Computed values

## IrRhAl<sub>2</sub> [P4/mmm, no. 123]
PBE results
incompressibility: 213 GPa

## Cu [Fm-3m, no. 225], (001)-plane biaxial strain: -1.6%
PBEsol results
density of states N(E) averaged over approximately E<sub>F</sub> ± 0.2 eV: 0.297 states/eV per atom
Fermi velocity averaged over the Fermi surface: 10.88 10⁵ m/s
free-carrier plasma energy averaged over all directions: 9.128 eV
unscreened plasma energy in the basal plane: 9.115 eV
Drude ħω_p (c-axis component): 9.152 eV
⟨ρλ⟩ (orientational average): 6.455 10⁻¹⁶ Ω m²
lab value: unstrained Cu (Fm-3m): plasma energy 8.76 eV (Drude fit to optical data), plasma energy 9.3 eV (optical constants)

## 2H-AgAlO<sub>2</sub>, under an applied pressure of 4 GPa
HSE06@PBE results
theoretical energy band gap: 2.9 eV
lab value: AgAlO2 (Pna21): optical gap 2.95 eV (at an unstated temperature, on a powder)

## NiCuSn<sub>2</sub> [P-3m1, no. 164]
revPBE results
density of states N(E) averaged over approximately E<sub>F</sub> ± 0.2 eV: 0.438 states/eV per atom
Fermi velocity averaged over the Fermi surface: 7.898 10⁵ m/s

## cuprite (Cu<sub>2</sub>O), (001)-plane biaxial strain: -1.5%
PBE0 results
theoretical direct band gap: 2.689 eV
lab value: unstrained Cu2O (cuprite, Pn-3m): band gap 2.1 eV

## A15-type V<sub>3</sub>Ge
MACE-MPA-0 (machine-learned potential) results
formation energy: -0.3 eV atom⁻¹
lab value: formation enthalpy -141.2 kJ/mol, or -0.3659 eV/atom (cubic, 298 K)

## B<sub>2</sub>AsSb [R3m, no. 160]
HSE06@PBE results
theoretical direct band gap: 2.139 eV

## MgB2 [P6/mmm], on the lattice of LuB2
LDA results
density of states N(E) averaged over approximately E<sub>F</sub> ± 0.2 eV: 0.250 states/eV per atom
Fermi velocity averaged over the Fermi surface: 8.087 10⁵ m/s

## Nb<sub>3</sub>W<sub>3</sub>Al<sub>2</sub> [R32, no. 155]
PBEsol results
remark: doubtful
electron-phonon resistivity at 300 K: 107 micro-ohm cm

## CaCS<sub>3</sub> [R-3c, no. 167]
PBEsol results
frequency of the lowest Γ-point optical mode (negative values denote imaginary frequencies): -72.20 cm⁻¹
average ε<sub>∞</sub>: 5.071
orientationally averaged refractive index in the long-wavelength limit: 2.252

## stishovite (SiO2) [P42/mnm], -3.6% uniaxial strain along [110]
LDA results
hole eff. mass (directional harmonic avg.): 1.168 m0

## Ga3N2P [P3m1]
PBEsol results
remark: doubtful
free-carrier plasma energy averaged over all directions: 2.072 eV
unscreened plasma energy in the basal plane: 2.269 eV
Drude ħω_p (c-axis component): 1.607 eV
ρ<sub>0</sub> × λ (∥ c): 118.0 10⁻¹⁶ Ω m²

## B1 SrTe, uniaxially strained by -1% along [001]
PET-MAD-S 1.6+D3(BJ) (machine-learned potential) results
mean κ<sub>lat</sub> (T = 300 K): 11.14 W/mK
lattice thermal conductivity κ<sub>⊥</sub> (normal to c) at 300 K: 10.57 W/mK
lattice thermal conductivity κ<sub>L</sub> along c at 300 K: 12.29 W/mK
average lattice thermal conductivity of the isotopically pure crystal at 300 K: 11.51 W/mK

## YScGaN3 [P3m1]
rVV10 results
conduction-band effective mass: 0.37 m0

## TiMoN2 [Imm2]
r2SCAN+rVV10 results
isotropic shear modulus μ (Hill approximation): 252.1 GPa
VRH Young's modulus: 607.1 GPa
isotropic Poisson ratio (VRH): 0.204
aggregate compressional wave velocity V<sub>P</sub>: 9.632 km s⁻¹
v<sub>t</sub> (polycrystal): 5.873 km s⁻¹
Debye temperature (elastic): 903.7 K

## orthorhombic SiS<sub>2</sub> [Ibam, no. 72], uniaxial [100] strain of +3.6%, laterally clamped
HSEsol results
theoretical energy band gap: 3.7 eV

## ordered Mg<sub>0.5</sub>Zn<sub>0.5</sub>O [P-6m2, no. 187], (0001) biaxial strain, ε<sub>∥</sub> = +2%, ε<sub>⊥</sub> = 0
PBEsol results
theoretical direct band gap: 1.822 eV
lab value: Mg0.5Zn0.5O (alloy, P63mc): band gap 4.5 eV (film)

## SrCaMg<sub>4</sub>Sb<sub>4</sub> [C2/m, no. 12]
PBEsol results
incompressibility: 42 GPa

## Ga<sub>2</sub>BP<sub>3</sub> [P3m1, no. 156]
PBE+D3 results
hole eff. mass (directional harmonic avg.): 0.236 m0

## TiSiC<sub>2</sub> [P-4m2, no. 115]
PET-OMat-S (machine-learned potential) results
frequency of the lowest Γ-point optical mode (negative values denote imaginary frequencies): 241.8 cm⁻¹

## TiPtCoAl [P4mm, no. 99]
PET-OMat-S (machine-learned potential) results
c<sub>44</sub>: 77.35 GPa
isotropic Poisson ratio (VRH): 0.355
aggregate compressional wave velocity V<sub>P</sub>: 4.682 km s⁻¹
v<sub>t</sub> (polycrystal): 2.219 km s⁻¹
Debye temperature (elastic): 307.4 K

## TiCuIrAl [F-43m]
LDA results
frequency of the lowest Γ-point optical mode (negative values denote imaginary frequencies): 111.0 cm⁻¹

## delta′-NbN [P6<sub>3</sub>/mmc, no. 194]
PBE results
frequency of the lowest Γ-point optical mode (negative values denote imaginary frequencies): 167.6 cm⁻¹

## rock-salt ScSb [Fm-3m]
PBE results
mean atomic volume: 25 Å³ per atom
lab value: volume 25.14 Å³/atom (diffraction)

## ZnSiN<sub>2</sub> [R-3m, no. 166], (0001)-plane biaxial strain: +0.8%
PBEsol results
mean atomic volume: 9 Å³ per atom

## Ta2GeSi3 [P4mm]
PBEsol results
ρ: 9.725 g/cm^3
avg. NN distance r<sub>NN</sub>: 2.685 Å
a: 3.280 Å
unit-cell edge length c: 8.235 Å
mean bond length between the Ta site and its 10 nearest neighbours: 2.706 Å

## AgAuSn [R3m]
PET-MAD-S 1.6 (machine-learned potential) results
mean atomic volume: 20 Å³ per atom

## CaC2-I [I4/mmm], at 10 GPa
r²SCAN results
a: 3.679 Å
unit-cell edge length c: 6.237 Å
ρ: 2.522 g/cm^3
avg. NN distance r<sub>NN</sub>: 1.664 Å
minimum first-shell distance around Ca: 2.495 Å
largest Ca–ligand distance in the first coordination shell: 2.675 Å
lab value: CaC2 (C11 tetragonal, I4/mmm) at ambient pressure: density 2.22 g/cm³; CaC2 (I, tetragonal, I4/mmm) at ambient pressure: a = 3.89, c = 6.38 Å

## TaGe [P6<sub>3</sub>/mmc, no. 194]
PBEsol results
frequency of the lowest Γ-point optical mode (negative values denote imaginary frequencies): 33.90 cm⁻¹

## ZnO [Cmc2<sub>1</sub>, no. 36]
PET-OMAD-S (machine-learned potential) results
mean atomic volume: 12 Å³ per atom
lab value: ZnO (P63mc): volume 11.80 Å³/atom (diffraction)

## Na2In2Se3S [Cm]
PBEsol results
remark: doubtful
static k value: 17

## CuRu<sub>3</sub> [P4/mmm, no. 123]
PBEsol results
remark: without LO-TO splitting
highest optical phonon frequency at Γ: 245 cm⁻¹